[r2SCAN] MnPTe3, Ge substituting for P in a sheet, 1 in 6 (remark: doubtful): work function = 4.80 eV
[LDA] FeNiAs4 [R-3m], (11-20) surface, 4.1 Å film (remark: doubtful): work function = 4.87 eV
[PBEsol] SnZrS2Se2 [Pm], freestanding sheet, number of layers: 1 (remark: doubtful): work function = 5.99 eV
[PBEsol] germanium dioxide(001) surface [I41/amd], d_slab = 4.6 Å: work function = 6.64 eV [measured: GeO2 (rutile, P42/mnm): work function 5.5 eV]
[PBEsol] L12 Co3Ta(111) surface [Pm-3m], d_slab = 6.2 Å: work function = 5.07 eV
[PBEsol] molybdenum ditelluride, substitutional arsenic on the tellurium site (As(Te)) in a sheet, x_As = 7.14% (remark: doubtful): work function = 4.88 eV
[PBE] Bi2Te2Se, neutral bismuth-on-selenium antisite (Bi(Se)) in a sheet, calculated in a cell of 35 atoms: work function = 5.09 eV
[r²SCAN+rVV10] molybdenum phosphide(11-20) surface [P-6m2], d_slab = 8.0 Å: work function = 4.60 eV
[LDA] Sb, (0001) film, about 7 Å thick, with As for the outermost Sb: work function = 5.17 eV
[PBEsol] MoVGe4(100) surface [P21/m], d_slab = 6.3 Å: work function = 4.70 eV
[PBE] LiInO(110) surface [P4/mmm], d_slab = 10.7 Å: work function = 4.07 eV
[r2SCAN] AgLaSb2(100) surface [P4/nmm], d_slab = 4.4 Å (remark: doubtful): work function = 4.40 eV
[PBE] VTaC2, (11-20) film, about 9 Å thick ({110} on the underlying cubic axes): work function = 4.12 eV
[r²SCAN+rVV10] heazlewoodite (nickel subsulfide), (0001) facet, d_slab = 7.0 Å: work function = 5.39 eV
[r2SCAN] β-lanthanum(001) surface, d_slab = 12.8 Å: work function = 2.73 eV [measured: La (P63/mmc): work function 3.5 eV (photoelectric measurement)]
[LDA] GeSiP2 [Cm], (010) surface, 8.6 Å film: work function = 5.00 eV
[PBEsol] Co2NiSi6 [I4/mmm], (100) surface, 3.8 Å film: work function = 4.79 eV
[PBE] ZrHf3CN3(11-20) surface [R3m], d_slab = 8.1 Å: work function = 3.22 eV
[PBE] η-AuSn4 [Ccce], (001) surface, 13.3 Å film: work function = 4.24 eV
[LDA] CdCoIrSi(110) surface [P4mm], d_slab = 6.0 Å (remark: doubtful): work function = 4.79 eV
[PBE+D3(BJ)] Janus PtSSe [P3m1], freestanding sheet, 3-layer-thick film (remark: doubtful): work function = 4.36 eV
[r2SCAN] WMo [Imma], (001) surface, 17.8 Å film: work function = 4.73 eV
[LDA] zinc indium sulfide, neutral indium-on-zinc antisite (In(Zn)) in a sheet, calculated in a cell of 28 atoms (remark: doubtful): work function = 5.78 eV
[PBE] PtCoO2 [R-3m], (11-20) surface, 8.6 Å film: work function = 4.73 eV
[AM05] FeB-type titanium monosilicide(001) surface, d_slab = 7.5 Å: work function = 3.76 eV
[PBE+D2] CdNa(010) surface [Pmmn], d_slab = 13.1 Å: work function = 2.78 eV
[PBEsol] RuCoSi2, (001) film, about 9 Å thick, with Ir for the outermost Ru: work function = 4.74 eV
[r2SCAN] cobalt(II) selenide(11-20) surface [P63/mmc], d_slab = 5.3 Å: work function = 4.97 eV
[r2SCAN] FeNi3, slab cut parallel to the (111) plane, thickness ~8 Å, Pd replacing the outermost Ni atoms: work function = 5.08 eV
[r²SCAN+rVV10] Al3Lu(0001) surface [P63/mmc], d_slab = 9.2 Å: work function = 4.09 eV
[PBE] rock-salt InN [Fm-3m], (001) surface, 4.7 Å film: work function = 4.27 eV
[PBEsol] Al3Ag, slab cut parallel to the (11-20) plane, thickness ~10 Å, Hg replacing the outermost Ag atoms: work function = 4.28 eV